Calculated properties

formula; symmetry; system; measured; theory; remark; cell volume per atom [A^3/atom]
ordered In0.5Ga0.5Cl3; C2, monoclinic; -; -; rev-vdW-DF2; -; 25
RuMn4Hf5; P4/mmm, tetragonal; -; -; SevenNet-0 (machine-learned potential); -; 16
PdLaAs; I41md, tetragonal; -; -; hybrid DFT (HSE06); -; 23
Cu2BaO2; I41/amd, tetragonal; +1% (001) biaxial strain; unstrained Cu2BaO2 (I41/amd): volume = 16.48 Å³/atom (diffraction); CHGNet 0.3.0 (machine-learned potential); -; 17
Al4N3P; Amm2, orthorhombic; -; -; DFT (PBEsol); -; 13
C6H4BrNO; P21, monoclinic; -; volume = 11.84 Å³/atom (100 K, diffraction); r2SCAN+D4; -; 12
CrCo3; Pmmn; -; -; DFT (PBEsol); doubtful; 10
bismuth(III) selenide; R-3m, rhombohedral; under an applied pressure of 2 GPa; Bi2Se3 (R-3m) at ambient pressure: volume = 28.38 Å³/atom (diffraction); SG4; -; 25
AlIn3NP3; P3m1, trigonal; -; -; DFT (PBEsol); -; 21
MnRb2Br4; Fmmm, orthorhombic; -2% axial strain in the [001] direction; -; DFT (PBEsol); -; 33
InCaSrN; Cmcm, orthorhombic; -; -; DFT (PBEsol); -; 24
211 MAX phase vanadium aluminum carbide; -; -0.8% (11-20) biaxial strain; -; DFT (PBEsol); -; 12
Lu2NBi; P4/nmm, tetragonal; under an applied pressure of 2 GPa; -; DFT (PBEsol); -; 21
Hg2PbSe2Te; Immm, orthorhombic; -; -; PET-OMAD-S (machine-learned potential); -; 26
NiAgCu2; P2/m; -; -; SevenNet-0 (machine-learned potential); -; 13
ordered Al3Te3.5Se0.5; Pm, monoclinic; under an applied pressure of 0.5 GPa; -; r2SCAN+D3(BJ); -; 26